Simulation summary

## BVC2 (P3m1)
GGA-PBEsol results
average volume per atom: 8.8 Å³ per atom

## Fe2SeTe (P4mm), (001) plane strained biaxially by -1.2%
rev-vdW-DF2 results
average volume per atom: 19.1 Å³ per atom

## MoFe2B4 (Immm)
MACE-MPA-0 (machine-learned potential) results
average volume per atom: 8.2 Å³ per atom
experiment: volume = 8.47 Å³/atom (diffraction)

## Ru-Pt compound Ru3Pt (Pmm2)
GGA-PBE results
average volume per atom: 14.2 Å³ per atom